At the SevenNet-l3i5 (machine-learned potential) level, SrCa3O4(11-20) surface in R-3m, #166 (thickness t = 8.6 Å) shows an E_surf of 1.4 J/m².

At the GGA-PBEsol level, B20 iron monosilicide(001) surface (thickness t = 6.6 Å) (remark: doubtful) shows a workfunction of 4.6 eV.

Experimentally, FeRh (Pm-3m) has a saturation moment per atom of 1.85 μB (CsCl-type, polycrystal, 52.0 at.% Rh; high-temperature ferromagnetic phase, extrapolated to 0 K, magnetization). At the GGA-PBEsol level, CsCl-type iron rhodium shows a net spin moment of 2.1 Bohr magnetons per atom.

At the GGA-PBE level, LiBGeO4(100) surface in I-4, #82 (thickness t = 6.8 Å) (remark: doubtful: it includes the strain energy of another functional's geometry) shows an E_surf of 1.3 J/m².

According to GGA-PBEsol, Ru3RhCo2Al6 in P2/m, #10 has a formation energy per atom of -0.7 eV atom⁻¹.

When In0.75Ga0.25P (P63mc) is measured, the band gap is 1.6 eV (nanostructure, 10 K, photoluminescence assigned to band-to-band emission). At the DFT-LDA level, In3GaP4 in P-43m shows a calculated largest Eg near the Fermi energy of 0.584 eV and a calculated gap between the highest occupied and lowest unoccupied levels of 0.584 eV.

According to PBEsol+D3(BJ), a neutral H interstitial in Al2PAs in Pmn21 (32-atom cell) (remark: doubtful) has a net spin magnetic moment per cell of 0.094 Bohr magnetons and a largest single-site spin moment (m_max) of 0.005 Bohr magnetons.

According to GGA-PBE, a neutral In-on-P antisite in In2Ga2PAs3 in Pmm2 (32-atom cell) has a mean outward displacement of first-shell atoms from the defect site of 0.196 Å and a maximum atomic displacement in the host lattice of 0.257 Å.

At the GGA-PBE level, Sc4AlN5 in R-3m, #166 shows an a of 3.144 Å, a c lattice constant of 38.21 Å, a mass density of 4.216 g/cm³, an average distance from each atom to its closest neighbor of 2.208 Å and an average distance from Al to its 6 nearest neighbors of 2.140 Å.

At the MACE-MPA-0 (machine-learned potential) level, TaNbC2(11-20) surface in P-6m2, #187 (thickness t = 11.0 Å) shows an E_surf of 2.3 J/m².

According to GGA-PBE, Al2PSb(11-20) surface in R3m, #160 (thickness t = 8.2 Å) has a calculated minimum direct band gap of 1.211 eV.

According to GGA-PBEsol, SnGe2SiO8 in C2, #5 (remark: doubtful: it includes the strain energy of another functional's geometry) has an enthalpy of mixing ΔH_mix from the C2 end members Ge3SiO8 and Sn3SiO8 of -1.913 meV per atom.

At the HSE level, Mg3PSb in Cmme, #67 shows a calculated band-gap energy of 0.0 eV.

At the DFT-LDA level, a freestanding sheet of Janus SnSSe in P3m1, #156 (2L) (remark: doubtful) shows an electron affinity χ of 5.3 eV.

According to MACE-MPA-0+D3(BJ) (machine-learned potential), LuAlGa2O6 in Cm has a formation energy per atom of -2.8 eV atom⁻¹.

According to GGA-PBEsol, ScAlN2(110) surface in P4/mmm, #123 (thickness t = 6.4 Å) has an E_vac − E_VBM of 3.6 eV.

Experiment gives CdSe (phase not stated) an ionisation energy of 6.62 eV (single crystal, (110) face, 1x1 surface). At the GGA-PBE level, zinc-blende cadmium selenide(110) surface (thickness t = 6.6 Å) shows an E_vac − E_VBM of 5.7 eV.

According to PBE+D3(BJ), a sheet of Hf2TaS5Se in Cm (1 layer) has a formation energy per atom of -1.3 eV atom⁻¹.

At the GGA-PBEsol level, bismuth on the antimony site in gold diantimonide in Pa-3, #205 (1 out of 16) shows a DOS within ~0.4 eV of EF of 0.407 states/eV per atom.

At the GGA-PBEsol level, Cd2Zn2Se3Te(010) surface in Cm, #8 (thickness t = 4.2 Å) shows a calculated minimum direct band gap of 2.388 eV.

According to GGA-PBEsol, L12 AuPd3(111) surface (thickness t = 9.1 Å) has an E_surf of 1.5 J/m².

Measurements on TiSi2 (Fddd) find a work function of 3.95 eV. According to GGA-PBE, C54 titanium disilicide(001) surface in Fddd, #70 (thickness t = 4.3 Å) has a workfunction of 4.0 eV.

At the DFT-LDA level, a (111) surface slab of NiAg3 (around 9 angstroms thick, outermost silver swapped out for platinum) shows a calculated band-gap energy of 0.0 eV.

According to GGA-PBEsol, rock-salt barium sulfide has an ω_max(Γ) of the simulation cell of 173.4 cm⁻¹.

According to vdW-DF, gallium on the tin site in ZrSnSe4 in P-3m1, #164 (1 out of 4) (remark: doubtful: the moment doesn't fit the electron count, so bands are partly filled on this k-mesh) has a net spin magnetic moment per cell of 0.877 Bohr magnetons and a largest single-site spin moment (m_max) of 0.099 Bohr magnetons.

At the DFT-LDA level, layered LiMoO2 in R-3m, #166 (remark: doubtful: it includes the strain energy of another functional's geometry) shows a formation energy per atom of -2.3 eV atom⁻¹.

According to GGA-PBE, CoNiGe2Si2(11-20) surface in R3m, #160 (thickness t = 3.9 Å) has a DOS within ~0.2 eV of EF of 0.550 states/eV per atom.

At the GGA-PBEsol level, rutile MoO2 in P42/mnm (remark: doubtful) shows a DOS within ~0.2 eV of EF of 0.425 states/eV per atom and a spin polarization around the Fermi energy of 43.03 %.

According to r²SCAN, Nb2W2Al11Zn in Cm, #8 (closely spaced impurity pair) has a closest separation of the Zn atom pair of 2.765 Å.

According to GGA-PBE, CoAu3 in Pm-3m (remark: not the ground state) has a bulk modulus K of 137 GPa.

According to AM05, RuIrGeSi(110) surface in P4mm, #99 (thickness t = 8.2 Å) (remark: doubtful: it includes the strain energy of another functional's geometry) has an E_surf of 1.4 J/m².

According to DFT-LDA, potassium tetrachloroaurate(100) surface in I4/mcm, #140 (thickness t = 3.5 Å) has an electron affinity χ of 5.2 eV.